DFT results

Compound  Symmetry  Case  Theory  Remark  Result  lab value
AlTaSe2Te2  -  sheet, +3% uniaxial strain along a shortest lattice vector, other dimensions held  GGA-PBE  doubtful: the gap is so narrow that the bands may be crossed or inverted  calculated lowest direct bandgap 0.282 eV  -
MoWS$_2$Se$_2$  -  two-dimensional (2D) nanosheet, +3.2% equibiaxial in-plane strain  GGA-PBE  -  ⟨d$_{NN}$⟩ 2.476 Å; out-of-plane distance between the outermost atoms 3.374 Å; shortest Se–neighbor distance in the first coordination shell 2.558 Å; first-shell Se bond distance (max.) 2.592 Å  -
HgZnTe2  P3m1  -  PET-OMat-S+D3(BJ) (machine-learned potential)  -  ΔE$_f$ -0.21 eV per atom  -
NiO (nickel monoxide)  No. 131  [100] axis strained uniaxially by -1%  GGA-PBE  without LO-TO splitting  maximum zone-center phonon frequency (no LO-TO splitting) 642 cm-1  unstrained NiO (R-3m): highest zone-centre phonon 398.6 cm⁻¹ (295 K, infrared reflectivity)
Rb$_3$Cs$_3$O$_2$Br$_2$  No. 69  -  HSE06@PBE  -  calculated electronic band gap 1.67 eV  -
HfSi$_4$C$_3$Ge$_2$  No. 160  -  LDA  -  DOS within ~0.2 eV of E$_F$ 0.316 states/eV per atom  -
WO$_3$ (tungstic oxide)  No. 221  -  GGA-PBE  -  V/N 14.1 Å3/atom  WO3 (P21/c): volume 13.22 Å³/atom (diffraction)
HgZnS$_2$  No. 115  [100] axis strained uniaxially by +0.75%  HSE  -  calculated lowest direct bandgap 1.629 eV  -
ZnCdSSe  No. 156  [0001] axis strained uniaxially by -2.4%  PET-MAD-S 1.6 (machine-learned potential)  -  energy relative to the unstrained structure 3.652 meV/atom; tension-positive uniaxial stress -1.982 GPa  -
Sc$_2$BN$_3$  No. 164  -  GGA-PBE  doubtful: so small a gap may close between the k-points  calculated electronic band gap 0.04 eV  -
CsBa2Br5  I4/mcm  -  GGA-PBE  -  V/N 40.6 Å3/atom  CsBa2Br5 (P21/c): volume 37.36 Å³/atom (diffraction)
HfZrO$_4$ (HZO)  No. 4  -  revPBE  -  calculated lowest direct bandgap 3.755 eV  -
InSc$_2$N$_3$  No. 123  -  PET-MAD-S 1.6 (machine-learned potential)  -  shear modulus (VRH average) 134.4 GPa; E$_{VRH}$ 326.9 GPa; elastic tensor component C$_{11}$ 393.6 GPa; elastic tensor component C$_{12}$ 70.73 GPa; elastic tensor component C$_{13}$ 116.0 GPa; elastic tensor component C$_{33}$ 332.9 GPa  -
Sb$_4$PO$_4$I  No. 12  -  HSE  -  calculated lowest direct bandgap 0.581 eV  -
HfWS$_4$  No. 164  in the WMoS$_4$ lattice  PBE+D3(BJ)  -  DOS within ~0.4 eV of E$_F$ 0.195 states/eV per atom  -
Co$_4$Mn$_3$  No. 166  -2% (0001) biaxial strain  LDA  -  a-axis length 2.345 Å; lattice parameter c 41.74 Å; density 10.04 g cm⁻³; ⟨d$_{NN}$⟩ 2.345 Å; shortest Co–neighbor distance in the first coordination shell 2.345 Å; first-shell Co bond distance (max.) 2.434 Å  -
Pb$_2$FeLi$_6$  No. 189  -  GGA-PBEsol  -  DOS within ~0.2 eV of E$_F$ 0.814 states/eV per atom; spin polarisation of the electronic states near the Fermi level -65.41 %; largest on-site spin moment 2.772 μB  -
AlB$_2$As$_3$  No. 156  (0001)-plane biaxial strain: +1.6%, cell clamped out of plane  r²SCAN+rVV10  -  DOS within ~0.4 eV of E$_F$ 0.199 states/eV per atom; energy relative to the unstrained structure 8.438 meV/atom; ⟨σ$_∥$⟩ (tension positive) 4.719 GPa  -
Ga$_5$Hg  No. 187  -  revTPSS  -  DOS within ~0.2 eV of E$_F$ 0.345 states/eV per atom  -
4H-silicon carbide  No. 186  initial structure: P63mc  GGA-PBE  -  calculated electronic band gap 2.22 eV  band gap 3.3 eV (4H, indirect)
TaC  P63/mmc  started as NiAs type  PET-OMat-S (machine-learned potential)  -  bulk elastic modulus 279 GPa  TaC (Fm-3m): bulk modulus 344 GPa (room-temperature experiment of Brown et al. 1966)
RuFe  No. 123  [100] axis strained uniaxially by -1%  SevenNet-l3i5 (machine-learned potential)  -  frequency of the lowest Γ-point optical mode (negative values denote imaginary frequencies) 102.3 cm-1  -
CdPbTe2  P3m1  -  mBJ  doubtful  orientationally averaged effective hole mass (harmonic average) 0.569 m0  -
Rh (metallic rhodium)  -  -  GFN1-xTB (tight binding)  -  shear modulus (VRH average) 86.39 GPa; E$_{VRH}$ 225.5 GPa; elastic tensor component C$_{11}$ 299.4 GPa; elastic tensor component C$_{12}$ 140.0 GPa; elastic tensor component C$_{44}$ 91.14 GPa; ν$_{VRH}$ 0.305  shear modulus 153 GPa, Young's modulus 378.93 GPa (A1), C11 413 GPa (fcc, 300 K), C12 194 GPa (fcc, 300 K), C44 184.1 GPa (single crystal, 300 K), Poisson's ratio 0.26 (fcc)
Al$_2$Sc$_3$YN$_6$  No. 5  -2% (001) biaxial strain  GGA-PBE  -  first-shell N bond distance (max.) 2.316 Å; strain perpendicular to the (001) plane 0.816 %  -
ZnSnO$_3$ (zinc metastannate)  No. 8  -  MACE-MPA-0 (machine-learned potential)  without LO-TO splitting  maximum zone-center phonon frequency (no LO-TO splitting) 649 cm-1  -
La$_8$N$_4$S$_3$Se$_3$  No. 6  -  CHGNet 0.3.0 (machine-learned potential)  -  V/N 25.9 Å3/atom  -
Mg3CdZn2Te6  P3m1  -  r²SCAN  doubtful: it includes the strain energy of another functional's geometry  ΔE$_f$ -0.79 eV per atom  -
Zn$_4$CuRu  No. 191  -  SevenNet-0 (machine-learned potential)  -  shear modulus (VRH average) 19.80 GPa; E$_{VRH}$ 56.18 GPa; elastic tensor component C$_{11}$ 149.4 GPa; elastic tensor component C$_{12}$ 120.2 GPa; elastic tensor component C$_{13}$ 87.94 GPa; elastic tensor component C$_{33}$ 146.8 GPa  -
Al$_2$SeS  -  two-dimensional (2D) nanosheet  GGA-PBEsol  -  calculated electronic band gap 2.00 eV  -
Na2CoNiO4  P-3m1  +0.8% biaxial strain in the (0001) plane  CHGNet 0.3.0 (machine-learned potential)  -  V/N 10.7 Å3/atom  -
PdAu$_4$Ag  No. 187  pressurized to 9 GPa  GGA-PBEsol  -  a-axis length 4.539 Å; lattice parameter c 5.438 Å; density 17.15 g cm⁻³; ⟨d$_{NN}$⟩ 2.649 Å; shortest Pd–neighbor distance in the first coordination shell 2.621 Å; first-shell Pd bond distance (max.) 2.950 Å  -